Calculated properties

Ga$_{10}$P$_{8}$SbAs [Pm] was studied in PET-MAD-S 1.6+D3(BJ) (machine-learned potential), where its V/N equals 20.9 Å^3/atom. Experimentally, Cs2NaYBr6 (Fm-3m) has a volume of 36.12 Å³/atom (diffraction). Within MACE-MPA-0 (machine-learned potential), elpasolite Cs2NaYBr6 [Fm-3m] is found to have a V/N of 38.2 Å^3/atom. Experiment gives BAs (F-43m) a volume of 13.63 Å³/atom (diffraction). Within PET-OMat-S+D3(BJ) (machine-learned potential), wurtzite BAs [P6$_{3}$mc] is found to have a V/N of 13.6 Å^3/atom. When BaFBr (P4/nmm) is measured, the volume is 25.20 Å³/atom (diffraction). PbFCl-type BaFBr was studied in PBE, where its V/N equals 26.1 Å^3/atom.